Simulation summary

Compound  Symmetry  Case  Theory  Remark  Result  lab value
AlSi5Ti3  Cmcm  slab: large  r²SCAN  -  meta-GGA (r2SCAN) adsorption energy for *H 0.11 eV  -
ErRh3Si2  C2/m  -  r²SCAN  4f moments left out  magnetic moment per atom 0.00 Bohr magnetons per atom  -
PbFCl-type ClNdO  -  -  r²SCAN0  -  V/N 18.5 A^3/atom  volume = 18.25 Å³/atom (diffraction)
Ag2HgS2SnTe2  C2  -  HSE06  -  computed smallest valence-to-conduction band separation at the same k-point 0.65 eV  -
HfSiTa  Pnma  -  r²SCAN  -  rigidity modulus 104 GPa; elastic modulus (E) 261 GPa  -
RhOsSbTeS2  P21  -  r²SCAN+rVV10  -  rigidity modulus 97 GPa; elastic modulus (E) 239 GPa  -
TaNiAl  Imma  -  r²SCAN  -  theoretical density 10.67 g/cm³; E_compound − E_competing phases -2 meV atom⁻¹; E_coh 5.89 eV/atom; total density of states (TDOS) at E_F 0.62 per eV per atom  -
P2Se6Zn2  R-3  ion: Zn, by: vacancy, directions: 1  r²SCAN (on a learned potential's structures, which DFT didn't relax again where its forces were small, with any size correction from that potential's own relaxations)  -  E_m(V_Zn) along the lowest-barrier path 0.26 eV  -
C6TeTi7  P6_3/mmc  -  GGA-PBEsol  -  V/N 11.2 A^3/atom  -
FeSi-type RuSi  P213  -  r²SCAN+rVV10  -  V/N 12.9 A^3/atom  -
BiCeHf6O32Si8  I-42m  -  r²SCAN  -  bulk modulus 217 GPa  -
CaTbGaTe4  Pnma  (100) surface  r²SCAN+rVV10  -  surface energy γ 0.48 J/m^2  -
GeNF  P-3m1  -  vdW-DF-cx  -  V/N 13.7 A^3/atom  -
monazite LaO4P  -  -  r²SCAN  -  rigidity modulus 54 GPa; elastic modulus (E) 139 GPa  shear modulus = 53 GPa (monazite), Young's modulus = 133 GPa (polycrystal)
(210)-oriented As3B5S3 surface  Pna2_1  -  r²SCAN+rVV10  -  surface energy γ 1.01 J/m^2  -
CsN40Si16Ta14W2  C2  -  r²SCAN  -  theoretical density 7.08 g/cm³; E_compound − E_competing phases 36 meV atom⁻¹; E_coh 6.63 eV/atom; total density of states (TDOS) at E_F 0.14 per eV per atom  -
O9Sn2Ti4  C2  -  r²SCAN  -  largest local moment 0.42 μ_B; μ_0M 0.00 T; ferromagnetic stabilization energy relative to the lowest competing magnetic order -15 meV per magnetic atom  -
SmNiAsO  P4/nmm  -  r²SCAN  -  formation enthalpy -2.01 eV/atom  -
MgZnO2  Pmmn  -  r²SCAN+rVV10  -  magnetic moment per atom 0.00 Bohr magnetons per atom  -
(100)-oriented S2SeZn3 surface  Imm2  -  r²SCAN  -  surface energy γ 0.49 J/m^2  -
(130)-oriented BiO2Rb surface  C2/c  -  r²SCAN  -  surface energy γ 0.27 J/m^2  -
Al6C6Ca2Sr  Pnma  -  r²SCAN  -  formation enthalpy -0.22 eV/atom  -
wadeite-type O9Rb2Si3Sn  -  -  DD-RSH-CAM with spin-orbit coupling  -  computed DD-RSH-CAM direct–fundamental gap difference E_g,dir − E_g 0.37 eV  -
CaGe4O9  P321  -  r²SCAN  -  magnetic moment per atom 0.00 Bohr magnetons per atom  -
BCo8Ir10Mn2  R-3m  -  r²SCAN  -  rigidity modulus 126 GPa; elastic modulus (E) 325 GPa  -
Li2MgSiTe4  I-4  -  r²SCAN  -  magnetic moment per atom 0.00 Bohr magnetons per atom  -
BaLu2SeSn2  Pmmn  -  r²SCAN+rVV10  -  theoretical density 7.81 g/cm³; E_compound − E_competing phases 77 meV atom⁻¹; E_coh 4.71 eV/atom; total density of states (TDOS) at E_F 0.35 per eV per atom  -
CsTe3W3  P6_3/m  -  r²SCAN+rVV10  -  formation enthalpy -0.41 eV/atom  -
(100)-oriented CoSi2TcTh surface  Cccm  -  r²SCAN  -  surface energy γ 1.67 J/m^2  -
Ge2O6Sn  C2/c  -  r²SCANh  -  formation enthalpy -1.77 eV/atom  -
scheelite CaO4W  -  -  r²SCAN  -  Wulff-averaged surface energy 0.67 J/m^2; fraction of the Wulff shape covered by the predominant {hkl} family 37 %; ECS flatness 1.17; elongation ratio of the Wulff shape 1; Wulff shape sphericity Ψ 0.94; ΔE_f (5 nm particle) -2.806 eV/atom  -
(101)-oriented LaN3O7Sr5V2 surface  P2_1  -  r²SCAN  -  H2 adsorption energy ΔE_ads in the molecular state from r2SCAN -0.18 eV  -